* Al<sub>5</sub>Co<sub>4</sub>Mo [P4/mmm], (001) biaxial strain, ε<sub>∥</sub> = +2.4%, ε<sub>⊥</sub> = 0: optPBE-vdW calculated band gap 0.00 eV
* CsCl-type NpAs: HSE06 hybrid DFT density of states within about 0.2 eV of the Fermi level 0.628 states/eV per atom, spin polarisation near the Fermi level 93.32 %, largest spin moment on one atom 3.810 μB [observed: NpAs (Fm-3m): ordered moment 2.5 μB (for Np)]
* SnTiS<sub>4</sub> [P-4m2]: mBEEF mean electron mass 0.60 electron masses
* InScTeS<sub>5</sub> [P1]: HSE06 hybrid DFT calculated band gap 2.43 eV
* ZnAg<sub>2</sub>SiSe<sub>2</sub>Te<sub>2</sub> [C2], under uniaxial strain of +1% in the [100] direction: PET-MAD-S 1.6 (machine-learned potential) volume 26.9 Å³ per atom
* FeCo7 [P4/mmm]: PBEsol+DMFT largest lasting moment of a d shell in the paramagnet 1.913 μB, largest instantaneous moment of a d shell 2.443 μB
* Nb<sub>2</sub>TiScSi<sub>2</sub> [Ima2]: SevenNet-0 (machine-learned potential) (remark: doubtful: it relaxed to a cell whose proportions differ from the given one's by over 8%) bulk modulus 139 GPa
* Ag<sub>3</sub>Pt<sub>2</sub> [I4/mmm]: DFT (PBEsol) (remark: without LO-TO splitting) top optical phonon 185 cm⁻¹
* thortveitite-type Sc<sub>2</sub>Ge<sub>2</sub>O<sub>7</sub>, external pressure of 12 GPa: mBJ onset of strong absorption (10 per μm) 6.686 eV, reflectance at 589 nm 7.628 %, refractive index at 589 nm 1.763, extinction coefficient at 589 nm 0.000, refractive index at 193 nm 2.248, extinction coefficient at 193 nm 0.024 [observed: Sc2Ge2O7 (C2/m) at ambient pressure: refractive index 1.847]
* Mg<sub>4</sub>Cd<sub>2</sub>S<sub>5</sub>Se [P3m1]: HSE06 hybrid DFT calculated smallest direct gap 2.274 eV
* Pd<sub>8</sub>PtBa<sub>3</sub> [R-3m]: HSE06 hybrid DFT calculated band gap 0.00 eV
* B-Ta<sub>2</sub>O<sub>5</sub>: WC volume 11.9 Å³ per atom [observed: Ta2O5 (Pmmm): volume 12.73 Å³/atom (diffraction)]
* MnSc<sub>2</sub>TeO<sub>8</sub> [Cmmm], in the ferromagnetic phase: DFT (PBEsol) largest spin moment on one atom 2.726 μB, median energy of the optical transitions 5.599 eV
* Cu<sub>8</sub>Pd [I4/mmm], under uniaxial strain of +1.2% in the [001] direction: PET-OMAD-S (machine-learned potential) volume 11.7 Å³ per atom
* ZrNb<sub>2</sub>Se<sub>6</sub> [C2/m]: r2SCAN+D3(BJ) energy of formation -1.13 eV per atom
* AlZr<sub>3</sub>C [Pm-3m]: DFT (PBEsol) lowest optical phonon at the zone centre (negative if imaginary) 179.2 cm⁻¹
* In<sub>3</sub>Ir<sub>4</sub>Fe [P4/mmm], (001)-plane biaxial strain: -1.2%: GAM (remark: doubtful: it relaxed to a cell whose proportions differ from the given one's by over 8%) density of states within about 0.2 eV of the Fermi level 0.450 states/eV per atom, spin polarisation near the Fermi level -34.42 %, largest spin moment on one atom 3.426 μB, energy relative to the unstrained cell 0.804 meV/atom, mean in-plane stress, positive in tension -0.693 GPa
* CdSrRb<sub>2</sub>Sb<sub>2</sub> [P-4m2]: HSE06 hybrid DFT mean electron mass 0.13 electron masses
* CrTiP [P-62m], (0001)-plane biaxial strain: +0.8%: DFT (PBEsol) density of states within about 0.2 eV of the Fermi level 0.532 states/eV per atom, energy relative to the unstrained cell 2.032 meV/atom, mean in-plane stress, positive in tension 3.370 GPa
* SnMoS4, sheet: r2SCAN meta-GGA electron affinity 5.89 eV
* NiPdGe<sub>2</sub> [P2<sub>1</sub>/m]: r2SCAN meta-GGA volume 14.7 Å³ per atom
* Ta5V2 [R-3m]: HSE06 hybrid DFT calculated band gap 0.00 eV
* SnRh<sub>2</sub>Ba [P6<sub>3</sub>/mmc]: r2SCAN+SOC density of states within about 0.2 eV of the Fermi level 0.660 states/eV per atom
* Ni<sub>6</sub>Pt<sub>2</sub>Fe<sub>6</sub>CoCr [Cm]: HISS density of states within about 0.4 eV of the Fermi level 0.228 states/eV per atom, spin polarisation near the Fermi level -4.87 %, largest spin moment on one atom 3.281 μB